Calculated properties

We ran r²SCAN+rVV10 shifted to the HSE06 gap on Na2MgPo2 (space group Ibam) and found that its refractive index n_a at 589 nm is 2.84, its n (E ∥ b, λ = 589 nm) is 2.79 and its refractive index along the c axis at 589 nm is 2.81.

We ran r2SCAN on monoclinic GaGe4Ni2Y4 (space group C2/m) and found that its C44 is 69.1 GPa, its C55 is 47.8 GPa, its C66 is 72.6 GPa, its C15 is -11.5 GPa, its C25 is 8.5 GPa and its C35 is 1.6 GPa.

We ran r2SCAN on tetragonal CrCuTi2 (space group P4/mmm) and found that its volume per atom is 14.5 Å^3/atom.

We ran r2SCAN on trigonal Be2H8NaPu (space group P-3) and found that its interband part of Im ε(ω) at a photon energy of 0.5 eV is 2.0, its interband part of Im ε(ω) at a photon energy of 0.75 eV is 3.1, its interband part of Im ε(ω) at a photon energy of 1 eV is 2.1, its interband part of Im ε(ω) at a photon energy of 1.25 eV is 1.9, its interband part of Im ε(ω) at a photon energy of 1.5 eV is 0.46 and its interband part of Im ε(ω) at a photon energy of 2 eV is 0.68.

When tetragonal GdLuO8V2 (space group I-4m2) is calculated with r2SCAN, the μ_0M is 0.51 T.

We ran r²SCAN+rVV10 shifted to the HSE06 gap on monoclinic C10H10Cl2CuN2 (space group P21/c) and found that its long-wavelength index of refraction is 1.76, its high-frequency dielectric constant is 3.09, its index of refraction at 589 nm is 1.79, its long-wavelength Δn is 0.227, its optical birefringence at 589 nm is 0.241 and its Abbe coefficient is 30.

We ran r²SCAN+U on triclinic NiO7P2Zn (space group P-1) and found that its volume per atom is 10.9 Å^3/atom.

We ran r2SCAN on cubic CoGeMnNi (space group F-43m) and found that its magnetic moment is 1.49 Bohr magnetons per atom. When CoGeMnNi (alloy, Fm-3m) is measured, the saturation moment per atom is 1.025 μB (5 K, magnetisation isotherm to 50 kOe).

We ran r²SCAN + spin-orbit coupling on orthorhombic B4H16NaY (space group Cmcm) and found that its spin-splitting energy ΔE (VB) is 0.00 meV, its VB spin-splitting coefficient α is 0.00 eV Å, its conduction-band spin splitting is 0.00 meV and its conduction-band spin-splitting coefficient α is 0.00 eV Å.

We ran r2SCAN on orthorhombic Ga5Ir3La2 (space group Ibam) and found that its mean imaginary part of the interband dielectric function from 800 to 2500 nm is 31.

When orthorhombic Co2In4Sc5 (space group Pbam) is calculated with r2SCAN, the Sc 3d PDOS at E_F (states/eV/Sc atom) is 0.56, the Co 3d PDOS at E_F (states/eV/Co atom) is 0.38, the In 5s PDOS at E_F (states/eV/In atom) is 0.021 and the In 5p PDOS at E_F (states/eV/In atom) is 0.28.

When monoclinic Be2H2LiP (space group P21/m) is calculated with r2SCAN, the electron effective mass m_e* along the b direction is 0.49 m_0, the electron effective mass in a direction tilted 6 degrees from the a axis is 0.64 m_0 and the m_e* (6° from c*) is 1.8 m_0.

When monoclinic Ca2NiO6Rh (space group P21/c) is calculated with HSE06, the calculated energy gap is 1.08 eV.

When tetragonal FInNb4O5 (space group P4/mmm) is calculated with r2SCAN, the per-atom electron population of the occupied O(2p) states is 4.8, the mean energy of the filled oxygen 2p states measured from the Fermi level is -5.74 eV, the per-atom electron population of the occupied F(2p) states is 5.6 and the mean energy of the filled fluorine 2p states measured from the Fermi level is -7.03 eV.

When tetragonal In8IrY2 (space group P4/mmm) is calculated with r2SCAN, the spectral reflectance R(λ) at 450 nm is 63 %, the spectral reflectance R(λ) at 550 nm is 63 %, the spectral reflectance R(λ) at 633 nm is 62 % and the spectral reflectance R(λ) at 650 nm is 62 %.

We ran r²SCAN+rVV10 on tetragonal Cl7Ge2Rb3 (space group I4/mmm) and found that its minimum Ge–Cl interatomic distance is 2.59 angstrom and its minimum Rb–Cl interatomic distance is 3.22 angstrom.

When orthorhombic Ag7NO11 (space group Fmm2) is calculated with r2SCAN, the interband part of Im ε(ω) at a photon energy of 0.5 eV is 9.4, the interband part of Im ε(ω) at a photon energy of 0.75 eV is 5.6, the interband part of Im ε(ω) at a photon energy of 1 eV is 14, the interband part of Im ε(ω) at a photon energy of 1.25 eV is 9.0, the interband part of Im ε(ω) at a photon energy of 1.5 eV is 8.3 and the interband part of Im ε(ω) at a photon energy of 2 eV is 9.1.

We ran r²SCAN+rVV10 on monoclinic C15H13NO (space group Cc) and found that its bulk modulus B_0 is 13 GPa.

When monoclinic C3H3NO2S2 (space group P21/c) is calculated with r²SCAN+rVV10, the C44 is 12.9 GPa, the C55 is 5.1 GPa, the C66 is 6.6 GPa, the C15 is 0.1 GPa, the C25 is -3.0 GPa and the C35 is 10.0 GPa.

We ran r2SCAN on Ru2PtGa4 (space group I4/mmm) and found that its maximum ρλ over the transport axes is 15.9 ×10⁻¹⁶ Ω m².

We ran r²SCAN+rVV10 on rhombohedral Br8InK3Tl4 (space group R-3m) and found that its zz component of the K electric-field-gradient tensor in its principal axis system is 0.045 ×10²¹ V/m², its η_Q(K) is 0.69, its K quadrupolar coupling magnitude is 0.066 MHz, its highest NQR transition frequency for K is 0.036 MHz, its zz component of the In electric-field-gradient tensor in its principal axis system is 0.182 ×10²¹ V/m² and its η_Q(In) is 0.00.

When monoclinic C12H16MgO8 (space group P21/c) is calculated with r²SCAN+rVV10, the electron effective mass along [001] is 4.7 m_0 and the electron effective mass m_e* along the b direction is 8.9 m_0.

When trigonal GdO8Rb3V2 (space group P-3m1) is calculated with r2SCAN, the m(Gd) is 6.85 Bohr magnetons.

We ran HSE06 on monoclinic AgCl5CoK (space group C2/c) and found that its largest unsigned sphere-projected magnetic moment among cobalt sites is 2.59 Bohr magnetons, its largest unsigned sphere-projected magnetic moment among silver sites is 0.36 Bohr magnetons and its largest unsigned sphere-projected magnetic moment among chlorine sites is 0.13 Bohr magnetons.